First-principles data

Formula & Space group & Case & lab value & Method & Remark & Result \\
\hline
trigonal NbPt3S4Se4 & P3m1 & P = 1 GPa & - & rev-vdW-DF2 & - & density of states within about 0.4 eV of the Fermi level 0.329 states/eV per atom \\
Zr5Tl & Cmmm & - & - & DFT-r2SCAN & - & lattice constant a 4.461 Å; lattice constant b 13.93 Å; lattice constant c 4.416 Å; density 7.995 g/cm³; mean distance to the nearest neighbour 3.139 Å; shortest distance from Tl to another atom 3.139 Å \\
tetragonal ScTa2Ga4 & I4/mmm & - & - & r²SCAN+rVV10 & - & density of states within about 0.2 eV of the Fermi level 0.349 states/eV per atom \\
trigonal Ca3ZnTaNbO9 & P3m1 & - & - & MACE-MPA-0 (machine-learned potential) & without LO-TO splitting & highest zone-center phonon frequency 827 cm-1 \\
rhombohedral In3ScO6 & R-3 & constrained to the Y3ScO6 lattice & - & MACE-MPA-0 (machine-learned potential) & - & bulk modulus 93 GPa \\
Sc2FeAg & P4/mmm & - & - & SevenNet-0 (machine-learned potential) & - & elastic constant C44 4.23 GPa; Poisson's ratio (Hill average) 0.423 \\
MgCd5Se6 & C222 & - & - & DFT-r2SCAN & - & hole mass (harmonic mean over directions) 0.297 m_e \\
tetragonal TiCuSiP & P4/nmm & - & - & GAM & - & shear modulus (Hill average) 127.0 GPa; Young's modulus (Hill average) 302.2 GPa; elastic constant C11 299.5 GPa; elastic constant C12 171.0 GPa; elastic constant C13 79.71 GPa; elastic constant C33 237.4 GPa \\
tetragonal FeAgO4 & I-4 & -0.8% equibiaxial strain in (100) & - & DFT-PBEsol & - & net magnetic moment 0.2 μB/atom \\
trigonal Mg2SSe & P3m1 & - & - & DFT-PBEsol & - & theoretical smallest direct gap 2.740 eV \\
monoclinic C3H6WN2O6 & P21/m & - & - & DFT-HSE06 & doubtful & hole mass (harmonic mean over directions) 4.874 m_e \\
FeCo3Zn4 & P4/mmm & -3% biaxial strain in the (001) plane & - & DFT-PBEsol & - & net magnetic moment 0.7 μB/atom \\
triclinic C10H11NTe & P-1 & P = 1 GPa & - & r²SCAN+D4+SOC & - & theoretical smallest direct gap 2.997 eV \\
hexagonal MoVS2Se2 & P-6m2 & - & - & rev-vdW-DF2 & - & density of states within about 0.2 eV of the Fermi level 0.456 states/eV per atom; spin polarisation near the Fermi level -40.63 %; largest spin moment on one atom 0.671 μB \\
hexagonal NaBeAs & P63/mmc & - & volume 18.85 Å³/atom (diffraction) & PET-OMAD-S (machine-learned potential) & - & volume 19 Å³/atom \\
LiMnSbO & Pmma & on the lattice of LiMnAsO & - & DFT-PBEsol & - & reflectance at 589 nm 44.04 %; refractive index at 589 nm 3.643; extinction coefficient at 589 nm 2.118; refractive index at 193 nm 1.571; extinction coefficient at 193 nm 1.454 \\
Pt2Mo-type VNi2 & Immm & sheared by +3% between the [010] and [100] axes & - & DFT-PBEsol & - & density of states within about 0.2 eV of the Fermi level 0.857 states/eV per atom; mean Fermi velocity 3.491 10⁵ m/s; energy relative to the unstrained cell 4.544 meV/atom; shear stress 4.408 GPa \\
orthorhombic Y4S3O4 & Amm2 & P = 3 GPa & - & DFT-r2SCAN & - & volume 16 Å³/atom \\
Mg2RuH6 & Fm-3m & at 12 GPa & - & MS2 & doubtful & hole mass (harmonic mean over directions) 7.952 m_e \\
MgCdSi2As4 & I-4 & - & - & PBEsol+D3 & - & elastic Debye temperature 301.7 K \\
tetragonal Ni2Al3 & I4/mmm & -2.4% [100] uniaxial strain & - & N12 & - & volume 12 Å³/atom \\
cubic Cd3SbCl3 & Pm-3m & - & - & sX-LDA & - & theoretical band gap 0.0 eV \\
rhombohedral RuNi3Ag3Al & R3m & - & - & optPBE-vdW & - & density of states within about 0.2 eV of the Fermi level 0.826 states/eV per atom; spin polarisation near the Fermi level -18.86 %; largest spin moment on one atom 1.102 μB \\
monoclinic Ni3Cu7 & C2/m & - & - & PET-OMat-S (machine-learned potential) & without LO-TO splitting & highest zone-center phonon frequency 266 cm-1 \\